{"formula": "Sb2Te3", "sg": "P21/m", "measured": "Sb2Te3 (rhombohedral layered tetradymite type, R-3m): highest zone-centre phonon 165.3 cm⁻¹ (single crystal, 300 K, Raman spectroscopy)", "xc": "r²SCAN", "remark": "without LO-TO splitting", "top optical phonon [cm-1]": 168}
{"formula": "CaMgAu2", "sg": "P4/mmm, no. 123", "case": "applied [100]–[001] shear of +2.4%", "xc": "HISS", "remark": "without LO-TO splitting", "top optical phonon [cm-1]": 233}
{"formula": "Co3RhAs4", "sg": "Pm, no. 6", "xc": "r²SCAN", "density [g/cm³]": 8.734, "mean distance to the nearest neighbour [Å]": 2.323, "lattice constant a [Å]": 5.383, "lattice constant b [Å]": 3.482, "lattice constant c [Å]": 5.878, "β of the conventional cell [°]": 90.26}
{"formula": "V4AlSnC2", "sg": "P-6m2, no. 187", "xc": "HSE06", "density of states within about 0.2 eV of the Fermi level [states/eV per atom]": 0.355}